Formula & Symmetry & System & Functional & Remark & Result & experiment \\
\hline
tetragonal La2MnSb4 & P-4m2, No. 115 & shear strain of +3.6% between the [100] and [001] directions & DFT (PBEsol) & - & density of states within about 0.4 eV of the Fermi level 0.485 states/eV per atom; largest spin moment on one atom 3.179 μB; energy relative to the unstrained cell 3.291 meV/atom; shear stress 1.108 GPa & - \\
orthorhombic Si8Ti3V & Amm2, No. 38 & ε_biax = -0.8% in the (001) plane & DFT (r2SCAN) & - & density of states within about 0.4 eV of the Fermi level 0.332 states/eV per atom; energy relative to the unstrained cell 2.168 meV/atom; mean in-plane stress, positive in tension -3.127 GPa & - \\
LaFe4P12 & Im-3 & - & rev-vdW-DF2 & doubtful & density of states within about 0.4 eV of the Fermi level 0.290 states/eV per atom & - \\
orthorhombic NbSi8Ti4Zr3 & Pmm2, No. 25 & ε_biax = -1.6% in the (001) plane & DFT (PBE) & - & density of states within about 0.4 eV of the Fermi level 0.581 states/eV per atom; energy relative to the unstrained cell 6.131 meV/atom; mean in-plane stress, positive in tension -3.720 GPa & - \\
HfTaMoC3 & C2/c & -1% uniaxial strain along [010] & DFT (PBE) & - & density of states within about 0.4 eV of the Fermi level 0.393 states/eV per atom; energy relative to the unstrained cell 1.603 meV/atom; uniaxial stress, positive in tension -4.686 GPa & - \\
monoclinic O8TiV3 & P2/m, No. 10 & +1% biaxial strain in (001), no Poisson relaxation & rSCAN & - & density of states within about 0.4 eV of the Fermi level 0.416 states/eV per atom; spin polarisation near the Fermi level 99.71 %; largest spin moment on one atom 1.317 μB & - \\
orthorhombic Ag2AuCo & Pmm2, No. 25 & alternating spin-up and spin-down (100) planes & DFT (PBEsol) & - & density of states within about 0.4 eV of the Fermi level 1.027 states/eV per atom; largest spin moment on one atom 1.688 μB; energy relative to the ferromagnetic start 97.63 meV per Co atom & - \\
spinel Fe2GeO4 & - & ε_biax = -1.2% in the (110) plane & DFT (r2SCAN) & - & density of states within about 0.4 eV of the Fermi level 0.340 states/eV per atom; spin polarisation near the Fermi level -98.59 %; largest spin moment on one atom 3.639 μB & Fe2GeO4 (Fd-3m): ordered moment 4.05 μB (for Fe, the largest amplitude of a modulated moment, at 1.8 K, by neutron diffraction, on a powder) \\
trigonal Ir8NbTa3 & P3m1, No. 156 & - & DFT (PBEsol) & - & density of states within about 0.4 eV of the Fermi level 0.877 states/eV per atom & - \\
hexagonal LuMn6Sn6 & P6/mmm, No. 191 & in the LuRe6Sn6 lattice & DFT (PBE) & - & density of states within about 0.4 eV of the Fermi level 0.611 states/eV per atom; spin polarisation near the Fermi level -19.44 %; largest spin moment on one atom 2.473 μB & unstrained LuMn6Sn6 (P6/mmm): ordered moment 2.15 μB (for Mn, 2 K, neutron diffraction) \\
orthorhombic As4Mo3Ta & Fmm2, No. 42 & - & r2SCAN+rVV10 & - & density of states within about 0.4 eV of the Fermi level 0.480 states/eV per atom & - \\
monoclinic C2N4Nb4TaV & Cm, No. 8 & +1% [100] uniaxial strain & r2SCAN+rVV10 & - & density of states within about 0.4 eV of the Fermi level 0.475 states/eV per atom & - \\